Calculated properties

| crystal | symmetry | system | functional | remark | result | measured |
|---|---|---|---|---|---|---|
| ordered TiSTe0.75Se0.25 | - | 2D sheet, +1.2% biaxial strain in its plane | DFT-LDA | - | work function 5.03 eV | - |
| ScGa3B3 | R3m | - | MACE-MPA-0 (machine-learned potential) | - | volume 16.2 Å³/atom | - |
| TaSbO5 | Pm | -0.8% biaxial strain in the (100) plane | DFT-LDA | - | calculated band gap 1.61 eV | - |
| MgLu2S4 thiospinel | - | - | GGA-PBEsol | - | formation energy -1.90 eV/atom | - |
| Ga2NAs | F-43m | - | GGA-PBEsol | - | calculated band gap 0.00 eV | - |
| CaMgAsBr | Pmm2 | on the lattice of CaMgAsI | GGA-PBEsol | - | mean distance to the nearest neighbour 2.726 Å; mean distance from the Br site to its 4 nearest neighbours 3.044 Å | - |
| CuGaSSe | Cc | -2.4% biaxial strain in the (100) plane | GGA-PBE | - | electron effective mass 0.08 m_e | - |
| Hf2CSi | R-3m | +1.12% shear strain between [11-20] and [0001] | GGA-PBE | - | density of states within about 0.2 eV of the Fermi level 0.364 states/eV per atom; energy relative to the unstrained cell 0.502 meV/atom; shear stress 0.907 GPa | - |
| Y3GaAl2N6 | P3m1 | - | optB88-vdW | - | calculated smallest direct gap 1.728 eV | - |
| hexagonal cadmium(II) telluride | - | +1% biaxial strain in the (11-20) plane | SevenNet-l3i5+D3(BJ) (machine-learned potential) | - | volume 35.1 Å³/atom | unstrained CdTe (F-43m): volume 34.01 Å³/atom (diffraction) |
| MgMnBi | F-43m | - | r2SCAN meta-GGA | - | volume 24.6 Å³/atom | - |
| ZrSe2 | P42/nmc | - | MACE-MPA-0 (machine-learned potential) | - | volume 24.3 Å³/atom | - |
| ScInGa2Al2N6 | Cm | +1% biaxial strain in the (100) plane | r2SCAN meta-GGA | - | lattice constant a 11.85 Å; lattice constant b 3.304 Å; lattice constant c 7.848 Å; density 4.891 g/cm³; mean distance to the nearest neighbour 1.950 Å; shortest distance from Ga to its first shell of neighbours 1.918 Å | - |
| AlB2-type yttrium diboride | - | -0.75% uniaxial strain along [1-100] | GGA-PBEsol | - | lowest optical phonon at the zone centre (negative if imaginary) 357.1 cm⁻¹ | - |
| ordered PtS0.5SeTe0.5 | P3m1 | - | PBE+D3(BJ) | - | volume 20.3 Å³/atom | - |
| Fe3Ge | Pm-3m | - | r2SCAN meta-GGA | - | lowest optical phonon at the zone centre (negative if imaginary) 192.4 cm⁻¹ | - |
| NaAuC2N2 | R-3 | at 2.5 GPa | r2SCAN+rVV10 | doubtful | hole mass (harmonic mean over directions) 0.234 m_e | - |
| α′-Ag3In | Pm-3m | - | SevenNet-l3i5 (machine-learned potential) | - | lowest optical phonon at the zone centre (negative if imaginary) 70.17 cm⁻¹ | - |
| Zn2Hg2S3Se | Pmm2 | -0.8% uniaxial strain along [100] | GGA-PBE | - | longest distance from Se to its first shell of neighbours 2.671 Å; mean transverse strain 0.270 % | - |
| Cs2PbSnBr6 | P4/mmm | P4/mmm order with 67% unlike pairs | SevenNet-l3i5 (machine-learned potential) | - | volume 42.2 Å³/atom | - |
| marcasite FeS2 | Pnnm | - | GGA-PBEsol | - | lattice constant a 4.370 Å; lattice constant b 5.338 Å; lattice constant c 3.347 Å; density 5.103 g/cm³; mean distance to the nearest neighbour 2.195 Å | a = 4.445, b = 5.425, c = 3.386 Å (diffraction, on the paper's own axes), density 4.85 g/cm³ (marcasite) |
| ordered Sb0.5PAs0.5Ga | Imm2 | - | GGA-PBE | - | longest distance from P to its first shell of neighbours 2.381 Å | - |
| Mn3SbO4F3 | R3 | - | r2SCAN meta-GGA | - | calculated gap between filled and empty bands at the mesh's k-points, which can be wider than the band gap (0 if under 0.1 eV) 1.96 eV | - |
| Ca2MgNiO6 | P4/mmm | - | PET-OMat-S (machine-learned potential) | - | lowest optical phonon at the zone centre (negative if imaginary) -95.93 cm⁻¹ | - |